First-principles data

cubic Ti6Fe7Al16(100) slab (space group Fm-3m, No. 225) by r2SCAN -> γ_surf 1.9 J/m²
monoclinic Sr3P2H4 (space group P2_1/m, No. 11) by r2SCAN -> volume per atom 20 Å^3/atom
MnNi3Sn2 (space group P-3m1) by r2SCAN -> heat of formation -0.2 eV atom⁻¹
RaBe2As2 (space group I4/mmm) by r2SCANh -> computed smallest direct band-gap energy E_g,dir 1.22 eV, computed electronic band gap E_g with SOC included 0.90 eV, crystal density 6.34 g cm⁻³, ΔE vs. competing phases -75 meV per atom
orthorhombic AcTh2Ru3 (space group Pmmn, No. 59) by r2SCAN -> magnetic moment per atom 0.0 μB per atom
Ga2O3 (space group Ia-3) by r2SCAN+U -> volume per atom 10 Å^3/atom [measured: Ga2O3 (C2/m): volume 10.44 Å³/atom (273 K, diffraction)]
orthorhombic BeSiN2 (space group Pca2_1, No. 29) by HSE06 -> volume per atom 8 Å^3/atom [measured: BeSiN2 (Pna21): volume 8.36 Å³/atom (diffraction)]
tetragonal LiHg2InS4 (space group I-4, No. 82) by G0W0 from r2SCAN (with r2SCAN's spin-orbit coupling added) -> computed spin-orbit-corrected G0W0 minimum direct gap 2.05 eV, computed ΔE_g (direct minus fundamental, SOC-corrected G0W0) 0.00 eV